MACE-MPA-0 (machine-learned potential) gives AuNi4Yb (F-43m, cubic) (remark: without LO-TO splitting) a top optical phonon of 292 cm⁻¹.
HISS gives Bi2Li2O2SSe (P4mm, tetragonal) a computed smallest direct gap of 2.685 eV.
vdW-DF3-opt2 predicts that Cu2ScY (Fm-3m, cubic) (remark: without LO-TO splitting) has a top optical phonon of 200 cm⁻¹.
DFT-PBEsol predicts that cadmium aluminum selenide (Cccm, orthorhombic) has a volume of 23.4 Å³ per atom. Experimentally, CdAl2Se4 (I-4) has a volume of 25.20 Å³/atom (diffraction).
DFT (r2SCAN) predicts that Mn3V6Ti2Hf (Immm, orthorhombic) ((001) in-plane biaxial strain of -1.2%) has a lowest optical phonon at the zone centre (negative if imaginary) of 135.5 cm⁻¹.
DFT-PBEsol predicts that AlGa3P2Sb2 (P3m1, trigonal) (under uniaxial strain of -2% in the [11-20] direction) has a computed band gap of 0.00 eV.
HSE06+D3(BJ) gives Bi3SbSe2Te4 (Pm) a computed band gap of 0.33 eV.
DFT-PBEsol gives AlZnCuNi (P4mm, tetragonal) a density of states within about 0.2 eV of the Fermi level of 0.339 states/eV per atom, a mean Fermi velocity of 8.081 10⁵ m/s, a shear modulus (Hill average) of 53.55 GPa, a Young's modulus (Hill average) of 143.7 GPa, an elastic constant C11 of 175.5 GPa and an elastic constant C12 of 143.3 GPa.
DFT-PBEsol predicts that Mg3Zn3S2Te4 (P3m1) (on the lattice of Cd3Zn3S2Te4) (remark: without LO-TO splitting) has a top optical phonon of 360 cm⁻¹.
r2SCAN+rVV10 predicts that GaMnInF6 (P312, trigonal) has a hole mass (harmonic mean over directions) of 2.334 m_e and a largest spin moment on one atom of 4.429 μB.
DFT (r2SCAN) predicts that TiHfCSb (P-6m2, hexagonal) has a resistivity from phonons at 300 K (in the basal plane) of 24.73 μΩ cm, a resistivity from phonons at 300 K (along c) of 47.72 μΩ cm, an electron-phonon coupling constant λ of 0.608 and an electrons' mean free path at 300 K of 4.471 nm.
HSE12s predicts that InGa5Sb6 (P3m1) has a computed band gap of 0.44 eV.